Formula & Symmetry & Case & Functional & Remark & Result & measured \\
\hline
molybdenum diselenide & - & two-dimensional structure & PBE & without LO-TO splitting & ω$_{max}$(Γ) 343 cm^-1 & - \\
niobium tungsten molybdenum selenide NbW$_2$MoSe$_8$ & Pmm2 & -1% uniaxial strain along [001] & GFN1-xTB (tight binding) & - & energy difference ΔE with respect to the unstrained lattice 0.832 meV per atom; σ$_{uniaxial}$ (tensile > 0) -1.446 GPa & - \\
Ag3Sb & Pm-3m & - & SevenNet-l3i5 (machine-learned potential) & - & volume 20.0 Å^3/atom & Ag3Sb (Pmm2): volume 18.69 Å³/atom (diffraction) \\
lithium tantalum niobium oxide Li$_2$TaNbO$_6$ & R-3 & +1.6% uniaxial strain along [0001] & LDA & - & volume 10.3 Å^3/atom & - \\
KCuVN2 & P-4m2 & - & PBEsol & - & formation enthalpy -0.36 eV per atom & - \\
intermetallic TlGaBi$_2$ & P4/mmm & +1.6% uniaxial strain along [100] & PBE & doubtful & ⟨v$_F$⟩ 6.096 10⁵ m/s; energy difference ΔE with respect to the unstrained lattice 0.470 meV per atom & - \\
indium gallium phosphide InGaP$_2$ & P3m1 & +2.4% biaxial strain in the (0001) plane, other dimensions held & PBEsol & without LO-TO splitting & ω$_{max}$(Γ) 336 cm^-1 & unstrained InGaP2 (alloy, F-43m): highest zone-centre phonon 372 cm⁻¹ (infrared transmission) \\
potassium lanthanum ruthenium oxide KLaRu$_2$O$_6$ & I-42m & +1.5% biaxial strain in the (001) plane, other dimensions held & r2SCAN & - & average distance from each atom to its closest neighbor 2.119 Å; shortest Ru–neighbor distance in the first coordination shell 1.995 Å; maximum distance from Ru to its first-shell neighbors 2.013 Å & - \\
spinel silicon nitride & - & -1.2% biaxial strain in the (001) plane & PBEsol & - & volume 8.2 Å^3/atom & unstrained Si3N4 (P63/m): volume 10.40 Å³/atom (295 K, diffraction) \\
copper zinc oxide CuZnO$_2$ & P4mm & - & rev-vdW-DF2 & - & near-Fermi-level density of states (DOS, window half-width ≈ 0.2 eV) 0.216 states/eV per atom; ⟨v$_F$⟩ 5.493 10⁵ m/s & - \\
strontium ruthenium niobium oxide Sr$_2$RuNbO$_6$ & C2/m & -0.8% biaxial strain in the (001) plane & PBEsol & - & magnetic moment 0.10 μ_B/atom & - \\
ScGaAl2O6 & R3 & +4.5% biaxial strain in the (0001) plane, other dimensions held & CHGNet 0.3.0 (machine-learned potential) & without LO-TO splitting & ω$_{max}$(Γ) 608 cm^-1 & - \\
WMo$_3$S$_6$Se$_2$ & Pmm2 & +2.4% shear strain between [100] and [001] & HSE06@PBE & - & calculated bandgap energy 1.35 eV & - \\
hexagonal Ni$_2$In & - & at 2 GPa & PBE & doubtful & near-Fermi-level density of states (DOS, window half-width ≈ 0.2 eV) 0.646 states/eV per atom & - \\
indium niobate & Cmmm & - & HSE06@PBE & - & calculated bandgap energy 4.05 eV & - \\
yttrium scandium gallium nitride Y$_3$ScGa$_2$N$_6$ & Pmmm & - & PBEsol & - & volume 12.5 Å^3/atom & - \\
intermetallic YAg$_3$ & Fm-3m & - & SevenNet-0 (machine-learned potential) & - & formation enthalpy -0.25 eV per atom & - \\
zirconium titanium nitride Zr$_5$TiN$_6$ & Pmmm & - & PBEsol & - & formation enthalpy -1.94 eV per atom & - \\
SnSiGe$_2$ & R3m & +3% biaxial strain in the (0001) plane & LDA & - & near-Fermi-level density of states (DOS, window half-width ≈ 0.2 eV) 0.081 states/eV per atom; energy difference ΔE with respect to the unstrained lattice 19.46 meV per atom; average in-plane stress (tensile positive) 4.117 GPa & - \\
NiAs-type chromium arsenide & - & - & LDA & - & volume 14.9 Å^3/atom & CrAs (Pnma): volume 15.57 Å³/atom (diffraction) \\
rock-salt scandium nitride & Fm-3m & - & r2SCAN & without LO-TO splitting & ω$_{max}$(Γ) 306 cm^-1 & ScN (Fm-3m): highest zone-centre phonon 340.7 cm⁻¹ (film, spectroscopic ellipsometry) \\
niobium tungsten sulfide NbW$_3$S$_8$ & P-6m2 & -2% biaxial strain in the (0001) plane & PBE+D3(BJ) & - & volume 17.1 Å^3/atom & - \\
intermetallic Fe$_7$Ni & P-6m2 & - & MACE-MPA-0 (machine-learned potential) & - & volume 11.1 Å^3/atom & - \\
KNbCl6 & F-43m & +2.4% biaxial strain in the (001) plane & HSE06 & - & calculated bandgap energy 3.02 eV & - \\